DFT results

We ran GGA-PBE on LaRe2SiC (space group Cmcm) and found that its lattice parameter a is 4.085 Å, its b lattice parameter is 11.00 Å, its lattice parameter c is 7.382 Å, its mass density is 11.04 g/cm3 and its mean nearest-neighbour (NN) spacing is 2.248 Å. When ZnTi2N2 (space group P4mm, no. 99) is calculated with GGA-PBE, the lowest zone-centre optic mode frequency (negative when imaginary) is 77.35 cm-1. We ran GGA-PBE on PdCoGeSi (space group P21, no. 4) and found that its mass density is 7.960 g/cm3, its mean nearest-neighbour (NN) spacing is 2.370 Å, its lattice parameter a is 4.618 Å, its b lattice parameter is 4.582 Å, its lattice parameter c is 5.253 Å and its conventional-cell β is 93.14 deg. We ran SevenNet-l3i5 (machine-learned potential) on AlBaPO3F2 (space group P-62c, no. 190) (remark: doubtful: it relaxed to a cell whose proportions differ from the given one's by over 8%) and found that its mean atomic volume is 14.6 Å^3/atom. When Co4WMo (space group P-6m2, no. 187) is calculated with GGA-PBEsol, the E_form is -0.04 eV per atom. We ran PET-OMat-S+D3(BJ) (machine-learned potential) on tetradymite-type Sb2SeTe2 (space group R-3m, no. 166) (ε_biax = +1.6% in the (0001) plane) (remark: without LO-TO splitting) and found that its highest Γ-point phonon frequency is 182 cm-1. As measured, unstrained Sb2SeTe2 (rhombohedral tetradymite-type, R-3m) has a highest zone-centre phonon of 168 cm⁻¹ (300 K, polarised micro-Raman). When NbTi4N5 (space group C2/m, no. 12) is calculated with PET-OMAD-S (machine-learned potential), the shear modulus (VRH average) is 149.8 GPa, the aggregate Young's modulus Y (VRH) is 379.5 GPa, the Poisson's ratio (Hill) is 0.267, the polycrystalline longitudinal elastic wave velocity vl is 8.732 km/s, the polycrystalline transverse sound velocity is 4.926 km/s and the Debye characteristic temperature from elastic data is 769.4 K. We ran GGA-PBEsol on TaTe4 (space group P4/mcc, no. 124) (under biaxial strain of -3.6% in the (001) plane, other dimensions fixed) (remark: without LO-TO splitting) and found that its highest Γ-point phonon frequency is 190 cm-1. When CuLi2ClBr2 (space group P3m1, no. 156) is calculated with GGA-PBE (remark: doubtful), the harmonic mean of the directional hole effective masses is 2.152 mₑ. We ran GGA-PBEsol on In4PAs2Sb (space group P3m1, no. 156) (P3m1 site ordering, fraction of unlike pairs = 10%) and found that its mean atomic volume is 29.0 Å^3/atom. When RuTiPb2O6 (space group I4/m, no. 87) (ε_[001] = -1.6%, uniaxial) is calculated with r²SCAN, the lattice parameter a is 5.593 Å, the lattice parameter c is 7.787 Å, the mass density is 8.991 g/cm3, the mean nearest-neighbour (NN) spacing is 2.101 Å, the shortest bond length from O to its first coordination sphere is 1.934 Å and the largest O–ligand distance in the first coordination shell is 1.988 Å. We ran GGA-PBE on Rb4HCl3 (space group P4/mmm, no. 123) (under biaxial strain of -1.5% in the (100) plane, other dimensions fixed) and found that its energy difference ΔE with respect to the unstrained lattice is 2.813 meV atom⁻¹ and its average in-plane normal stress (+ tensile, − compressive) is -0.537 GPa.